DFT results

Br4 I2 K2 Te1 (space group No. 12) (under biaxial strain of -3% in the (010) plane) was studied in HSEsol, where its calculated band gap equals 2.4 eV.
ordered Al<sub>0.6</sub>Ga<sub>0.4</sub>N (space group No. 119) was studied in HSE06 hybrid DFT, where its calculated band gap equals 4.3 eV. In experiments on Al0.6Ga0.4N (alloy, wurtzite, P63mc), the band gap is 4.72 eV (film, 295 K, optical transmission).
InGaSe3 (space group P63/mmc) (on the lattice of InGaS3) was studied in DFT-LDA, where its calculated band gap equals 0.0 eV.
Within HSE06 hybrid DFT, zinc oxide (under biaxial strain of -2.4% in the (10-10) plane) is found to have a calculated band gap of 2.5 eV. In the lab, unstrained ZnO (P63mc) shows a band gap of 3.34 eV.
C2H6Hg (space group P21/c) was studied in r²SCAN+D3(BJ), where its calculated band gap equals 4.6 eV.
Within MS2, Cl6 Mn1 Ti1 (space group No. 148) is found to have a calculated band gap of 1.4 eV.
Ge1 Ni5 Pb1 (space group No. 123) was studied in HSE06 hybrid DFT, where its calculated band gap equals 0.0 eV.
orthorhombic bismuth selenide was studied in TASK, where its calculated band gap equals 1.8 eV. Experiment gives Bi2Se3 (tetradymite, R-3m) a band gap of 0.27 eV (298 K).
Within HSE06 hybrid DFT, Ca1 F6 Li2 Mg1 (space group No. 146) is found to have a calculated band gap of 9.7 eV.
Within SCAN, Au2 Ta3 (space group No. 139) is found to have a calculated band gap of 0.0 eV.
Within WC, Bi1 Sc4 Se3 (space group No. 47) (uniaxial strain ε = +2.4% along [010]) is found to have a calculated band gap of 0.0 eV.
Within HSE06 hybrid DFT, Hf2 Ir3 Mo1 Ti2 (space group No. 119) (under biaxial strain of +1% in the (001) plane) is found to have a calculated band gap of 0.0 eV.
Be2 Se4 Sn3 Te1 (space group No. 160) (lattice fixed to that of Cd<sub>3</sub>Be<sub>2</sub>Se<sub>4</sub>Te) was studied in HSE06 hybrid DFT, where its calculated band gap equals 0.0 eV.
Cr1 F6 Na1 (space group No. 225) was studied in BLYP, where its calculated band gap equals 0.0 eV.
Co5GaAl4 (space group P4/mmm) was studied in DFT-LDA, where its calculated band gap equals 0.0 eV.
Within B1WC, C<sub>8</sub>H<sub>6</sub>Se<sub>2</sub> (space group No. 14) (3 GPa) is found to have a calculated band gap of 3.1 eV.
Within HSE06 hybrid DFT, HfZr2TiS8 (space group C222) is found to have a calculated band gap of 0.7 eV.
Within HSE06 hybrid DFT, Sr4Rh3P (space group Pmm2) is found to have a calculated band gap of 0.0 eV.
C<sub>14</sub>H<sub>16</sub>Cu<sub>2</sub>N<sub>8</sub>S<sub>4</sub> (space group No. 2) (1.5 GPa) was studied in MN15, where its calculated band gap equals 3.4 eV.
Within DFT-LDA, Pt4 Si4 Ti1 Zr2 (space group No. 71) is found to have a calculated band gap of 0.0 eV.
Within rVV10, Br1 Ir1 Se1 (space group No. 59) (2 GPa) is found to have a calculated band gap of 0.0 eV.
Cd4 S1 Se3 Te1 Zn1 (space group No. 5) (uniaxial strain ε = +2.4% along [010]) was studied in DFT (PBEsol), where its calculated band gap equals 0.5 eV.
Ba2SrCaTe4 (space group P2/m) was studied in DFT (PBEsol), where its calculated band gap equals 1.4 eV.
Within HSE06 hybrid DFT, Al2 Cu6 Ir1 Ni3 (space group No. 156) is found to have a calculated band gap of 0.0 eV.
Within HSE12, α-cadmium diphosphide (under biaxial strain of +1% in the (100) plane) is found to have a calculated band gap of 2.4 eV. Experimentally, unstrained CdP2 (phase not stated) has a band gap of 2.02 eV.
C<sub>16</sub>H<sub>4</sub>Cl<sub>4</sub>N<sub>4</sub> (space group No. 2) (1 GPa) was studied in HSE06+D3, where its calculated band gap equals 2.3 eV.
Hf2 Nb4 Sc1 Zr1 (space group No. 35) (ordering with Cmm2 symmetry, 67% of pairs unlike) was studied in HSE06 hybrid DFT, where its calculated band gap equals 0.0 eV.
C6H8N2O2Se (space group P21/c) (on the lattice of C6H8N2O2S) was studied in HSE06+D3(BJ), where its calculated band gap equals 3.8 eV.
Within HSE06 hybrid DFT, Ni1 Pt3 Te4 (space group No. 69) (under biaxial strain of +3% in the (001) plane) is found to have a calculated band gap of 0.0 eV.
ordered ScAs<sub>0.5</sub>Sb<sub>0.5</sub> (space group No. 194) was studied in HSE03, where its calculated band gap equals 0.0 eV.
Nb1 Re2 Se2 Te4 (space group No. 156) was studied in r2SCAN meta-GGA, where its calculated band gap equals 0.0 eV.
Cs2AgAuCl6 (space group I4/mmm) (+0.8% uniaxial strain along [001]) was studied in B3LYP, where its calculated band gap equals 1.5 eV.